barium zirconate [I4/mcm, tetragonal], -1.5% equibiaxial strain in (001)
functional: rigid-ion Morse (force field)
remark: doubtful
average volume per atom: 14 Å³/atom
measured: unstrained BaZrO3 (Pm-3m): volume 14.73 Å³/atom (diffraction)

Ag2RbPS4 [I-42m, tetragonal]
functional: HSE06 hybrid DFT
calculated lowest direct band-gap energy E_dir: 2.923 eV
harmonic average of the effective mass of holes over crystal directions: 0.593 m₀

In3P2As [Pmn21, orthorhombic]
functional: DFT-LDA
lowest Γ-point phonon frequency excluding acoustic modes (imaginary reported as negative): 44.20 cm^-1

InGa2As3 (indium gallium arsenide) [Imm2, orthorhombic]
functional: GGA-PBEsol
remark: without LO-TO splitting
maximum zone-center phonon frequency (no LO-TO splitting): 258 cm^-1